Computed values

Q: What does r²SCAN+U+rVV10 give for NiSnF4 (No. 5)?
A: The monolayer E_vac − E_VBM is 6.53 eV, the monolayer EA is 2.13 eV, the net moment μ_net of the free-standing layer is 0.00 μB per formula unit, the monolayer thickness t (top to bottom atomic plane) is 4.85 Å, the centre-to-centre layer separation in the crystal is 6.20 Å and the shortest interlayer contact is 2.54 Å.

Task: estimate the r²SCAN+rVV10 with HSE06 band edges result for the point defect V_Se in AgHg2InSe4 (No. 8) (2a position (0.82, 0, 0.81), optimal growth conditions for forming this defect).
Answer: formation energy ΔEf with the Fermi level at the center of the bandgap 0.43 eV

Q: What does DFT-r2SCAN give for the ThCr2Si2-type SrRh2As2 (103) surface (top layer Rh, then As)?
A: The vertical relaxation of surface rhodium (negative towards the centre of the slab) is -0.56 Å.

Task: estimate the DFT-HSE06 result for the CsFe2Se3 (010) surface (No. 63) (top layer Cs, then Se, from the bulk band edges).
Answer: ionization potential 5.2 eV

Q: What does r²SCAN+rVV10 with HSE06 band edges give for the point defect Se_i in BaB2Se4 (No. 66)?
A: The unpaired electron number in the q = +2 state is 0.00, the unpaired electron number in the q = 0 state is 0.00 and the unpaired electron number in the q = -1 state is 1.

Task: estimate the r²SCAN with HSE06 band edges result for the point defect Li_Cd in CdPtGeO5 (No. 15) (remark: further charges may be stable).
Answer: (0/−) thermodynamic transition level above the valence band edge 0.57 eV and (0/−) thermodynamic transition level below the conduction band edge 1.79 eV

Q: What does r²SCAN with HSE06 band edges give for N vacancy in chalcopyrite BeSiN2 (I-42d)?
A: The 300 K emission peak width (FWHM) for capture of a CBM electron by the +2 charge state is 0.75 eV.

Q: What does DFT-r2SCAN give for the Zr2Pd2GaBi (110) surface (No. 122) (top layer Zr2Pd2GaBi, then Zr2Pd2GaBi)?
A: The surface energy is 1.6 J/m².

Q: What does r²SCAN with HSE06 band edges give for O vacancy in K4Na2Si6O15 (C2/c) (site 8f at 0.14 0.11 0.62, in the growth that favours it most) (remark: further charges may be stable)?
A: The formation energy (charge +2, Fermi level at VBM) is -5.43 eV, the formation energy (charge +1, Fermi level at VBM) is -2.03 eV and the formation energy (charge 0, Fermi level at VBM) is 0.67 eV.

Task: estimate the r²SCAN+rVV10 with HSE06 band edges result for the point defect Cd_Te in CdBeTe2 (No. 122) (Δμ at the growth limit of lowest defect ΔHf).
Answer: formation energy (charge +2, Fermi level at VBM) 0.66 eV, formation energy (charge +1, Fermi level at VBM) 1.56 eV, formation energy (charge 0, Fermi level at VBM) 2.67 eV, formation energy (charge -1, Fermi level at VBM) 4.39 eV, formation energy (charge -2, Fermi level at VBM) 6.74 eV and formation energy (charge -3, Fermi level at VBM) 10.05 eV

Q: What does DFT-r2SCAN give for the β-LaSc3(BO3)4 (01-12) surface (top layer half a plane of O, then ScB, half a plane of O and O)?
A: The vertical relaxation of surface oxygen (negative towards the centre of the slab) is -0.32 Å.

Experimentally, Cu2MoO4(SeO3) (P21/c) has a volume of 13.56 Å³/atom (293 K, diffraction).
Task: estimate the r²SCAN+rVV10 result for Cu2MoO4(SeO3) (P21/c).
Answer: volume 13 Å³/atom

Q: What does DFT-r2SCAN give for the (111) surface of Co2FeGa (Fm-3m) (ending in Ga over Co)?
A: The work function φ is 4.8 eV.

Task: estimate the r²SCAN with HSE06 band edges result for V on Cd's site in brannerite-type CdV2O6 (C2/m) (remark: further charges may be stable).
Answer: 300 K emission peak width (FWHM) for capture of a CBM electron by the +2 charge state 0.55 eV

Task: estimate the DFT-HSE06 result for the Ag2CuPSe4 (110) surface (No. 82) (top layer Se, then AgP, from the bulk band edges).
Answer: E_vac − E_CBM 4.9 eV

Q: What does r²SCAN+rVV10 give for MnPS3 (P-31m)?
A: The volume is 20 Å³/atom.